Computed values

Compound, Symmetry, Case, Functional, Remark, Result, experiment
HfNb₂CN₂, No. 164, -, PBE, -, cell volume per atom 11.3 A^3/atom, -
Sb₄O₅S₅, No. 2, -, PBEsol, -, theoretical density 3.934 g/cc; mean distance to the closest neighbouring atom 2.154 Å; lattice constant a 5.167 Å; length of lattice vector b 5.226 Å; lattice constant c 11.90 Å; average distance from the Sb site to the atoms in its nearest-neighbour shell 1.945 Å, -
PbTi₂SnO₆, No. 123, -, mBJ, -, mh* (harmonic average over directions) 0.504 m0, -
Cu₂AlGaO₄, No. 164, -3% (0001) biaxial strain, HSE06, -, calculated E_gap 2.79 eV, "unstrained CuAl0.5Ga0.5O2 (alloy, R-3m): band gap = 2.84 eV (optical absorption)"
Fe4Se3Te, Pmm2, "+2% biaxial strain in the (001) plane, other dimensions held", PBEsol, -, mean distance to the closest neighbouring atom 2.474 Å; minimum distance from Fe to its nearest neighbors 2.413 Å; d_max from Fe to its first coordination shell 2.618 Å, -
CoPtAl₂, No. 26, -, PET-OMat-S (machine-learned potential), -, bulk modulus B0 148 GPa, -
Sr₂MgIrO₆, No. 225, -, SevenNet-l3i5 (machine-learned potential), not the ground state, cell volume per atom 12.7 A^3/atom, -
W₄S₅Se₃, No. 8, "(100) in-plane biaxial strain of +3%, no out-of-plane cell relaxation", PBE+D3(BJ), -, strain energy 26.43 meV per atom; ⟨σ∥⟩ (tension positive) 7.396 GPa, -
In3ScO6, R3, -, mBJ, -, average electron effective mass 0.37 m0, -
In4GaP3As2, R3m, -, PBEsol, -, lattice constant a 4.153 Å; lattice constant c 51.07 Å; theoretical density 5.039 g/cc; mean distance to the closest neighbouring atom 2.522 Å, -
Ge₂Bi₂Se₅, No. 8, -, PET-MAD-S 1.6 (machine-learned potential), -, cell volume per atom 28.1 A^3/atom, -
GeBiSbTe₄, No. 160, "(0001) in-plane biaxial strain of +1.6%, no out-of-plane cell relaxation", LDA, -, calculated E_gap 0.00 eV, "unstrained GeBiSbTe4 (trigonal, R-3m): band gap = 0.2 eV"